First-principles data

trigonal AlBP2 [P-3m1, No. 164]
functional: PBE+D3(BJ)
mean atomic volume: 14.2 Å³/atom

monoclinic Fe3Se4 [C2/m, No. 12], +0.8% biaxial strain in the (010) plane
functional: DFT (PBEsol)
mean atomic volume: 15.5 Å³/atom
observed: unstrained Fe3Se4 (C2/m): volume 17.70 Å³/atom (diffraction)

monoclinic Ag2SiTe3 [Cc, No. 9]
functional: MACE-MPA-0 (machine-learned potential)
mean atomic volume: 31.4 Å³/atom

trigonal MgCd2S2Se [P3m1, No. 156]
functional: r²SCAN+D3(BJ)-ATM
mean atomic volume: 25.3 Å³/atom

cubic BaSrZrNbO6 [F-43m, No. 216], +0.8% biaxial strain in the (110) plane
functional: DFT (PBEsol)
mean atomic volume: 13.9 Å³/atom

cubic PbHfO3 [Pm-3m, No. 221]
functional: DFT (PBEsol)
mean atomic volume: 13.8 Å³/atom
observed: PbHfO3 (Pbam): volume 13.97 Å³/atom (diffraction)

rhombohedral ordered GaTe0.5Se0.5 [R3m, No. 160], -1.5% biaxial strain in the (0001) plane
functional: MACE-MPA-0+D3(BJ) (machine-learned potential)
mean atomic volume: 26.4 Å³/atom

Y2PtPdBi2 [R3m]
functional: DFT (PBE)
mean atomic volume: 25.7 Å³/atom